Simulation summary

formula & space group & system & theory & remark & result & expt. \\
\hline
triclinic RbInBr$_6$ & P1 & - & DD-r2SCANH & - & computed E$_{gap}$ 4.9 eV & - \\
orthorhombic Rb$_4$HCl$_3$ & Cmmm & at a pressure of 2 GPa & PBEsol & - & ε$_s$ 5 & - \\
rhombohedral BeZn$_4$S$_3$Te$_2$ & R3m & - & r2SCAN+D3(BJ) & - & formation enthalpy -0.7 eV atom⁻¹ & - \\
tetragonal PbCdZn$_6$Se$_8$ & P$\bar{4}$2m & - & HSE06 & - & a 5.902 Å; c-axis length 11.81 Å; calculated density 5.424 g/cm³; avg. NN distance r$_{NN}$ 2.530 Å & - \\
rhombohedral ordered Cd$_{0.25}$Mg$_{0.75}$O & R$\bar{3}$m & - & PBEsol & - & polycrystalline shear modulus in the Voigt-Reuss-Hill approximation 90.55 GPa; Young's modulus (Voigt–Reuss–Hill average) 226.7 GPa; stiffness matrix element C11 278.6 GPa; stiffness matrix element C12 86.37 GPa; stiffness matrix element C13 82.23 GPa & - \\
Ga3SbNAs3 & Pmm2 & - & rev-vdW-DF2 & - & formation enthalpy 0.1 eV atom⁻¹ & - \\
beta-Ga$_2$O$_3$ & - & +1.2% biaxial strain parallel to (100) & HSE06 & - & computed E$_g$^dir 4.151 eV & unstrained Ga2O3 (β, C2/m): smallest direct gap = 4.9 eV (ARPES) \\
tetragonal K$_2$InF$_5$ & P4/mmm & - & PBEsol & - & cell volume per atom 20 Å3/atom & - \\
tetragonal Ta$_2$AuAl & I4/mmm & - & PBEsol & - & formation enthalpy -0.3 eV atom⁻¹ & - \\
KBe2BO3F2 & R32 & -2.25% biaxial strain in the (10-10) plane, other dimensions held & r2SCAN & - & E$_{strain}$ 5.909 meV per atom; average of the two in-plane principal stresses (tension taken as positive) -3.786 GPa & - \\
tetragonal MgY$_2$SnN$_4$ & I$\bar{4}$2m & - & WC & - & computed E$_g$^dir 1.699 eV & - \\
tetragonal LiAgSc$_2$S$_4$ & I$\bar{4}$ & - & HSE06 & - & computed E$_{gap}$ 3.0 eV & - \\
hexagonal Y$_3$NiAl$_3$Ge$_2$ & P$\bar{6}$2m & - & r2SCAN & - & cell volume per atom 19 Å3/atom & volume = 19.31 Å³/atom (diffraction) \\
orthorhombic ordered CdS$_{0.25}$Te$_{0.75}$ & Amm2 & - & MS-PBEl & - & formation enthalpy -0.5 eV atom⁻¹ & - \\
Ge3Si & Pmma & - & SevenNet-l3i5 (machine-learned potential) & - & formation enthalpy 0.0 eV atom⁻¹ & - \\
monoclinic Sn$_6$S$_5$Se & C2/m & using the Pb$_6$S$_5$Se cell parameters & SevenNet-l3i5 (machine-learned potential) & - & lowest zone-center optical phonon frequency (negative if imaginary) -96.14 1/cm & - \\
trigonal BaSr$_2$Te$_3$ & P$\bar{3}$m1 & - & PBEsol & - & cell volume per atom 38 Å3/atom & - \\
TiRh2Ge2 & I4/mmm & - & TM & - & D(E) averaged from about 0.2 eV below to about 0.2 eV above E$_F$ 0.569 states/eV per atom & - \\
Cu3Au-type PtCu$_3$ & - & - & SCAN+rVV10 & - & formation enthalpy -0.2 eV atom⁻¹ & formation enthalpy = -43.2 kJ/mol, or -0.112 eV per atom \\
4H-SnS2 & P63mc & - & HSE06+D3 & - & lowest zone-center optical phonon frequency (negative if imaginary) 21.87 1/cm & - \\
tetragonal VNb$_2$ & I4/mmm & - & PBEsol & - & cell volume per atom 16 Å3/atom & - \\
brookite TiO$_2$ & - & applied [100]–[001] shear of +4.5% & HSE06 & - & computed E$_{gap}$ 3.9 eV & unstrained TiO2 (brookite, Pbca): band gap = 3.2 eV (direct) \\
tetragonal SnSi$_6$C & P$\bar{4}$2m & -1.2% biaxial strain parallel to (001) & HSEsol & doubtful: the gap is so narrow that the bands may be crossed or inverted & computed E$_g$^dir 0.403 eV & - \\
triclinic BaCa$_8$As$_5$P & P1 & - & r2SCAN & - & cell volume per atom 30 Å3/atom & - \\